Computed values

Compound  Space group  Case  Method  Result  experiment
beta-Si₃N₄  P6₃/m  -  DFT-PBE  formation energy -1.1 eV per atom  formation enthalpy -828 kJ/mol (powder, 298.15 K, fluorine combustion calorimetry)
(010)-oriented TiSi surface  Cmmm  film thickness 10.3 Å  DFT-PBEsol  work function 3.7 eV  -
(110)-oriented Hg₂K surface  Imma  film thickness 11.2 Å  MACE-MPA-0 (machine-learned potential)  surface energy 0.2 J/m²  -
ordered Mg₀.₇₅Zn₀.₂₅O  P4̄2m  with -1% equibiaxial strain applied parallel to (001)  DFT-HSE06  calculated widest gap near the Fermi level 4.292 eV; calculated gap between filled and empty levels 4.292 eV  -